First-principles data

| compound | symmetry | case | theory | remark | result | lab value |
|---|---|---|---|---|---|---|
| AgScSnO<sub>4</sub> | I-4 | - | PBEsol | - | lowest optical phonon at the zone centre (negative if imaginary) 51.00 cm⁻¹; mean electronic relative permittivity 3.828; long-wavelength refractive index (mean over directions) 1.956 | - |
| fct FePt | - | at a pressure of 6 GPa | HSE06 | - | net moment 1.82 μB/atom | FePt (P4/mmm) at ambient pressure: net moment 1.7 μB/atom |
| Ca2MgNP | P4/mmm | - | r²SCAN | - | density 2.665 g/cm³; mean distance to the nearest neighbour 2.405 Å; lattice constant a 4.750 Å; lattice constant c 4.127 Å; mean distance from the P site to its 12 nearest neighbours 3.217 Å | - |
| CdGa<sub>4</sub>Bi<sub>4</sub>S | R3m | - | LDA | doubtful: it includes the strain energy of another functional's geometry | energy of formation -0.06 eV/atom | - |
| Cu2ZnSiS2Se2 | C2 | - | r²SCAN | without LO-TO splitting | top optical phonon 479 cm-1 | - |
| Zr<sub>2</sub>MoAu | P4/mmm | - | PBEsol | - | density of states within about 0.2 eV of the Fermi level 0.788 states/eV per atom; mean Fermi velocity 3.974 10⁵ m/s | - |
| Sc<sub>2</sub>TaAsO<sub>8</sub> | Cmmm | - | r²SCAN | - | lowest optical phonon at the zone centre (negative if imaginary) -64.38 cm⁻¹; mean electronic relative permittivity 4.702; long-wavelength refractive index (mean over directions) 2.168 | - |
| TaIrRhZn | I-4m2 | +0.75% uniaxial strain along [001] | OFR2 | - | volume 14.6 Å³/atom | - |
| ordered Mg<sub>0.4</sub>Cd<sub>0.4</sub>Zn<sub>0.2</sub>S | Imm2 | - | PBEsol | without LO-TO splitting | top optical phonon 394 cm-1 | - |
| KHI<sub>2</sub> | I4/mcm | - | HSE06 | - | elastic Debye temperature 119.4 K | - |
| HfPdAgAl | F-43m | - | PBEsol | without LO-TO splitting | top optical phonon 227 cm-1 | - |
| Na<sub>2</sub>SrSnBr<sub>6</sub> | R3 | - | PBEsol | - | calculated smallest direct gap 3.357 eV | - |
| ordered Ba<sub>0.5</sub>Sr<sub>0.5</sub>Te | P4/mmm | at a pressure of 1 GPa | MVS | - | calculated smallest direct gap 2.285 eV | - |
| MgIn2Se4 | I-4 | - | DD-r2SCANH | - | calculated smallest direct gap 2.778 eV | - |
| BaCuAs<sub>2</sub> | Cmcm | - | PBEsol | without LO-TO splitting | top optical phonon 201 cm-1 | - |
| HfGeO<sub>4</sub> | Cmmm | (001) plane strained biaxially by +1% | r²SCAN | without LO-TO splitting | top optical phonon 806 cm-1 | - |
| CrNiSe<sub>2</sub> | P-31m | - | N12 | not the ground state; without LO-TO splitting | top optical phonon 234 cm-1 | - |
| Ti4MoRu3 | P4/mmm | - | PBEsol | - | density of states within about 0.2 eV of the Fermi level 0.619 states/eV per atom; shear modulus (Hill average) 92.92 GPa; Young's modulus (Hill average) 244.4 GPa; elastic constant C11 375.5 GPa; elastic constant C12 160.8 GPa; elastic constant C13 130.6 GPa | - |
| ordered Zn<sub>0.25</sub>Cd<sub>0.75</sub>At<sub>2</sub> | P-3m1 | - | r2SCAN+D3(BJ) | - | volume 38.0 Å³/atom | - |
| ordered MgAl<sub>1.5</sub>In<sub>0.5</sub>O<sub>4</sub> | Cm | - | PBEsol | - | static permittivity 16.6 | - |
| HfWSi<sub>2</sub>C<sub>4</sub> | P3m1 | - | HSE06 | - | volume 12.2 Å³/atom | - |
| Na<sub>2</sub>Mg<sub>2</sub>PBi | P4mm | - | PBEsol | - | lowest optical phonon at the zone centre (negative if imaginary) 54.66 cm⁻¹ | - |
| Ir<sub>2</sub>Cu | I4/mmm | - | PBEsol | - | density of states within about 0.2 eV of the Fermi level 0.971 states/eV per atom; mean Fermi velocity 3.788 10⁵ m/s; shear modulus (Hill average) 136.3 GPa; Young's modulus (Hill average) 351.2 GPa; elastic constant C11 521.8 GPa; elastic constant C12 170.6 GPa | - |
| SrPbTeO<sub>6</sub> | P312 | +3% shear deformation between [0001] and [11-20] | PBEsol | - | static permittivity 11.2 | - |
| LiAsF<sub>6</sub> | R-3 | - | PBEsol | - | bulk modulus 16 GPa | - |
| Zn<sub>3</sub>NF<sub>3</sub> | Pm-3m | - | vdW-DF3-opt2 | - | volume 11.1 Å³/atom | - |
| antifluorite Rh<sub>2</sub>As | - | - | PET-OMAD-S (machine-learned potential) | - | shear modulus (Hill average) 68.51 GPa; Young's modulus (Hill average) 183.7 GPa; elastic constant C11 338.3 GPa; elastic constant C12 118.8 GPa; elastic constant C44 49.48 GPa; Poisson's ratio (Hill average) 0.341 | - |
| alpha-AgGaO2 | R-3m | -1% uniaxial strain along [11-20] | DD-r2SCANH | - | calculated band gap 2.50 eV | unstrained AgGaO2 (α, R-3m): band gap 2.4 eV |
| BeCu<sub>2</sub>GeTe<sub>4</sub> | I-4 | - | HSE06 | - | calculated band gap 0.81 eV | - |
| ordered In<sub>0.25</sub>Ga<sub>0.75</sub>P<sub>0.5</sub>Sb<sub>0.5</sub> | C2 | - | PBEsol | - | bulk modulus 62 GPa | - |
| TaSeS | P2/m | on the lattice of PtSeS | rVV10 | without LO-TO splitting | top optical phonon 318 cm-1 | - |
| MgLa2 | C2/c | - | MS2 | - | density of states within about 0.2 eV of the Fermi level 1.151 states/eV per atom | - |